r2SCAN predicts that Ni$_{2}$Si$_{2}$Ta in #139 (at 10 GPa) has a lowest optical phonon at the zone centre (negative if imaginary) of 152.0 cm⁻¹.
rev-vdW-DF2 gives Br$_{5}$GaNa$_{4}$ in #87 a hole mass (harmonic mean over directions) of 0.640 m_e.
BEEF-vdW predicts that KLaS$_{2}$ in #194 has a mean electron mass of 1.02 m_e.
PBEsol predicts that Nb2Si in I4/mcm (on the lattice of Mo2Si) has a density of states within about 0.2 eV of the Fermi level of 0.678 states/eV per atom, a Drude plasma energy (mean over directions) of 4.146 eV, a Drude plasma energy (in the basal plane) of 3.627 eV, a Drude plasma energy (along c) of 5.025 eV, a resistivity times mean free path, ρλ (mean over directions) of 12.72 10⁻¹⁶ Ω m² and a resistivity times mean free path, ρλ (in the basal plane) of 14.90 10⁻¹⁶ Ω m².
r2SCAN gives Pd2In in Fd-3m an energy of formation of -0.2 eV/atom. In experiments on Pd2In (Pnma), the formation enthalpy is -181.2 kJ/mol (powder, 320 K, liquid-tin solution calorimetry).
vdW-DF2 predicts that CSi$_{7}$ in #121 (at 5 GPa) has a volume of 17 Å³/atom.
HSE06 predicts that AsB$_{2}$P in #122 (-4.5% uniaxial strain along [110]) has a computed band gap of 1.4 eV.
r²SCAN+SOC predicts that B$_{3}$N$_{4}$Ti in #6 has a density of states within about 0.2 eV of the Fermi level of 0.193 states/eV per atom.
PBEsol gives GeSi$_{2}$ in #164 (at 2 GPa) a volume of 20 Å³/atom.
LDA predicts that Ba2Ca8ZnCd in I4/mmm (remark: doubtful: it includes the strain energy of another functional's geometry) has an energy of formation of 0.0 eV/atom.
HSE06 predicts that In4GaAs5 in Imm2 has a computed band gap of 0.5 eV. In the lab, In0.8Ga0.2As (alloy, zinc blende, F-43m) shows a band gap of 0.56 eV (film, 77 K, photoluminescence).
PBEsol predicts that IrMoNbRu in #47 (on the lattice of NbRuIrCo) has an electron-phonon coupling constant λ of 0.713 and an electrons' mean free path at 300 K of 5.515 nm.
r2SCAN gives AlCuSe$_{2}$ in #84 (+2.25% biaxial strain in the (001) plane) (remark: doubtful: two programs disagree under PBEsol) a lowest optical phonon at the zone centre (negative if imaginary) of 52.66 cm⁻¹.
r2SCAN gives CoGeTi in #189 (+2.4% biaxial strain in the (0001) plane) (remark: doubtful; without LO-TO splitting) a top optical phonon of 310 cm-1.
OFR2 predicts that FeNNi$_{2}$Zn in #123 has a net moment of 0.4 μB/atom.
HSE06 gives AuRbS in #63 a computed smallest direct gap of 3.050 eV.
PET-OMAD-S (machine-learned potential) gives TaNb2Ag6In3 in Cmmm (remark: doubtful: the cell isn't fully relaxed) a volume of 18 Å³/atom.
HISS predicts that Cd4SSe2Te in R3m (-1% biaxial strain in the (10-10) plane) has a computed smallest direct gap of 1.163 eV, an energy relative to the unstrained cell of 1.432 meV/atom and a mean in-plane stress, positive in tension of -0.790 GPa.
LDA+SOC gives CuGaRh$_{2}$ in #225 an energy of formation of -0.4 eV/atom.
HSE06 gives C$_{2}$HfW$_{2}$ in #71 (on the lattice of TiW2C2) (remark: without LO-TO splitting) a top optical phonon of 789 cm-1.
r2SCAN gives Mn$_{3}$NPt antiperovskite (remark: not the ground state) a lowest optical phonon at the zone centre (negative if imaginary) of 133.4 cm⁻¹.
r2SCAN gives Cu$_{4}$Zn$_{5}$ in #139 a density of 8.492 g/cm³, a mean distance to the nearest neighbour of 2.552 Å, a lattice constant a of 8.131 Å, a lattice constant c of 3.438 Å and a mean distance from the Zn site to its 12 nearest neighbours of 2.627 Å.
PBEsol gives O$_{2}$SrTeZr in #99 an energy of formation of -2.6 eV/atom.
PBEsol gives HfZrN2O in I4mm (+1.5% uniaxial strain along [110], other dimensions held) an energy relative to the unstrained cell of 3.463 meV/atom and a uniaxial stress, positive in tension of 4.287 GPa.
r2SCAN gives In$_{3}$La$_{2}$Zn in #8 a density of states within about 0.2 eV of the Fermi level of 0.679 states/eV per atom, a Drude plasma energy (mean over directions) of 2.863 eV and a resistivity times mean free path, ρλ (mean over directions) of 22.08 10⁻¹⁶ Ω m².
r²SCAN+rVV10 predicts that Cu$_{5}$In in #189 has a volume of 13 Å³/atom.
HSE12s predicts that Se$_{6}$Ti$_{2}$Zr in #148 (+3% biaxial strain in the (0001) plane) has a computed smallest direct gap of 0.996 eV.
r2SCAN predicts that FrKI2 in R-3m (+1.5% biaxial strain in the (0001) plane) has a strain normal to the (0001) plane of -1.697 %.
HSE06 predicts that AsMgRu in #129 has a volume of 17 Å³/atom.
N12 gives As$_{2}$EuNiV in #119 a density of states within about 0.2 eV of the Fermi level of 0.729 states/eV per atom, a spin polarisation near the Fermi level of 47.94 % and a largest spin moment on one atom of 6.615 μB.
vdW-DF2 predicts that Pd$_{2}$PtSn in #123 (remark: without LO-TO splitting) has a top optical phonon of 150 cm-1.
WC gives Sb$_{2}$Sc$_{3}$Te in #164 a density of states within about 0.2 eV of the Fermi level of 0.394 states/eV per atom.